{"compound": "TaVC2", "space_group": "P-3m1", "method": "PBEsol", "resistivity at 300 K [μΩ cm]": 31}
{"compound": "SnSiO4", "space_group": "I-4", "method": "r2SCAN", "mean electron effective mass [electron masses]": 0.59}
{"compound": "inverse perovskite K₃AuO", "system": "at 1.5 GPa", "method": "PBEsol", "remark": "without LO-TO splitting", "highest zone-center phonon frequency [cm⁻¹]": 276}
{"compound": "In₂GaN₃", "space_group": "P-3m1, #164", "method": "MACE-MPA-0 (machine-learned potential)", "formation energy [eV per atom]": 0.2}
{"compound": "W2Al3", "space_group": "I4/mmm", "method": "PBEsol", "elastic constant C33 [GPa]": 291.4, "elastic constant C44 [GPa]": 110.8, "Drude plasma energy (mean over directions) [eV]": 4.537, "Drude plasma energy (in the basal plane) [eV]": 4.765, "Drude plasma energy (along c) [eV]": 4.043, "resistivity times mean free path, ρλ (mean over directions) [10⁻¹⁶ Ω m²]": 12.15}
{"compound": "zinc-blende ZnS", "space_group": "F-43m", "method": "MACE-MPA-0 (machine-learned potential)", "longitudinal speed of sound in a polycrystal [km/s]": 5.294, "transverse speed of sound in a polycrystal [km/s]": 2.782, "elastic Debye temperature [K]": 340.1, "lab value": "longitudinal speed of sound = 5.4 km/s (from the elastic moduli and density), transverse speed of sound = 2.56 km/s (sphalerite, mean value for mineral), Debye temperature = 330 K (cubic)"}
{"compound": "B2 RuGa", "method": "PBEsol", "remark": "without LO-TO splitting", "highest zone-center phonon frequency [cm⁻¹]": 223}
{"compound": "layered perovskite Sr₂TiO₄", "system": "at 8 GPa", "method": "PBEsol", "calculated band gap [eV]": 2.1, "lab value": "Sr2TiO4 (I4/mmm) at ambient pressure: band gap = 3.52 eV (powder, 295 K, diffuse reflectance)"}
{"compound": "sperrylite (PtAs₂)", "method": "PBEsol", "calculated smallest direct gap [eV]": 0.992}
{"compound": "ScYGaN3", "space_group": "P3m1", "system": "on the lattice of ScInGaN3", "method": "PBEsol", "shear modulus (Hill average) [GPa]": 111.2, "Young's modulus (Hill average) [GPa]": 288.7, "elastic constant C11 [GPa]": 412.9, "elastic constant C12 [GPa]": 170.6, "elastic constant C13 [GPa]": 135.2}
{"compound": "TiWAlC", "space_group": "P-6m2, #187", "method": "PET-OMAD-S (machine-learned potential)", "elastic constant C44 [GPa]": 127.6, "Poisson's ratio (Hill average)": 0.231, "longitudinal speed of sound in a polycrystal [km/s]": 6.094, "transverse speed of sound in a polycrystal [km/s]": 3.603, "elastic Debye temperature [K]": 503.1}
{"compound": "sulvanite Cu₃NbTe₄", "method": "PBEsol", "volume [Å³ per atom]": 25}
{"compound": "L21 TiCu₂In", "method": "LDA", "density of states within about 0.2 eV of the Fermi level [states/eV per atom]": 0.466, "mean Fermi velocity [10⁵ m/s]": 4.546}
{"compound": "BaGeF₆", "space_group": "R-3m, #166", "method": "PBEsol", "remark": "without LO-TO splitting", "highest zone-center phonon frequency [cm⁻¹]": 600}
{"compound": "NbPd₂", "space_group": "Immm, #71", "method": "optB88-vdW", "calculated band gap [eV]": 0.0}
{"compound": "NbW", "space_group": "P4/nmm, #129", "system": "4 + 4 superlattice", "method": "CHGNet 0.3.0 (machine-learned potential)", "volume [Å³ per atom]": 17}
{"compound": "TaNbC", "space_group": "P3m1, #156", "system": "on the lattice of TaNbN", "method": "PBEsol", "mean distance to the nearest neighbour [Å]": 2.163, "mean distance from the C site to its 6 nearest neighbours [Å]": 2.164}
{"compound": "ZrAl₃", "space_group": "Pm-3m, #221", "system": "on the lattice of ZrIr3", "method": "LDA", "density of states within about 0.2 eV of the Fermi level [states/eV per atom]": 0.398, "mean Fermi velocity [10⁵ m/s]": 7.915}
{"compound": "zinc-blende CdTe", "space_group": "F-43m, #216", "method": "bond-order (force field)", "volume [Å³ per atom]": 34, "lab value": "volume = 34.01 Å³/atom (diffraction)"}
{"compound": "Be₄SeS₃", "space_group": "P-43m, #215", "method": "PBEsol", "shear modulus (Hill average) [GPa]": 62.57, "Young's modulus (Hill average) [GPa]": 153.0, "highest zone-centre vibration of the computed cell [cm⁻¹]": 657.6, "energy of mixing from BeSe and BeS in the F-43m structure [meV/atom]": 11.68, "Poisson's ratio (Hill average)": 0.222, "longitudinal speed of sound in a polycrystal [km/s]": 7.702}
{"compound": "AlB₃N₄", "space_group": "Cm, #8", "method": "PET-OMAD-S (machine-learned potential)", "bulk modulus [GPa]": 300}
{"compound": "Ti₂Ag", "space_group": "I4/mmm, #139", "system": "+3% biaxial strain in the (001) plane", "method": "PBEsol", "density of states within about 0.2 eV of the Fermi level [states/eV per atom]": 0.518, "mean Fermi velocity [10⁵ m/s]": 3.870, "Drude plasma energy (mean over directions) [eV]": 3.725, "Drude plasma energy (in the basal plane) [eV]": 3.429, "Drude plasma energy (along c) [eV]": 4.255, "resistivity times mean free path, ρλ (mean over directions) [10⁻¹⁶ Ω m²]": 15.59}
{"compound": "C15 LuNi₂", "method": "r2SCAN", "volume [Å³ per atom]": 14, "lab value": "volume = 14.69 Å³/atom (diffraction)"}
{"compound": "Zr₂NbCN₂", "space_group": "P-3m1, #164", "system": "on the lattice of Zr2VCN2", "method": "LAK", "density of states within about 0.2 eV of the Fermi level [states/eV per atom]": 0.276}
{"compound": "LiAl", "space_group": "Fd-3m, #227", "system": "on the lattice of LiZn", "method": "r2SCAN", "electron-phonon coupling constant λ": 0.185, "electrons' mean free path at 300 K [nm]": 18.43}
{"compound": "B2 CoGa", "space_group": "Pm-3m", "method": "PBEsol", "remark": "without LO-TO splitting", "highest zone-center phonon frequency [cm⁻¹]": 244}
{"compound": "Li₂CuSn", "space_group": "F-43m, #216", "method": "WC", "calculated band gap [eV]": 0.0}
{"compound": "PtAg", "space_group": "R-3m, #166", "system": "on the lattice of PtCu", "method": "r²SCAN+rVV10", "calculated band gap [eV]": 0.0}
{"compound": "ScAlN₂", "space_group": "R-3m, #166", "method": "GW (G0W0 from PBE)", "calculated smallest direct gap [eV]": 3.849}
{"compound": "Li₂ZrN₂", "space_group": "P-3m1, #164", "system": "-1.6% biaxial strain in the (0001) plane", "method": "PBEsol on HSE06 bands + spin-orbit coupling", "remark": "doubtful", "electron mobility at 300 K (normal to the strained plane) [cm²/(V s)]": 21.80}
{"compound": "TaNbSi₂", "space_group": "P-6m2, #187", "method": "PET-MAD-S 1.6 (machine-learned potential)", "remark": "doubtful: the cell is unstable against strain in DFT", "bulk modulus [GPa]": 115}
{"compound": "rock-salt LiF", "system": "+1% biaxial strain in the (111) plane, other dimensions held", "method": "GW (G0W0 from PBE)", "calculated smallest direct gap [eV]": 13.31, "lab value": "unstrained LiF (Fm-3m): band gap = 13.6 eV (direct, at zone centre)"}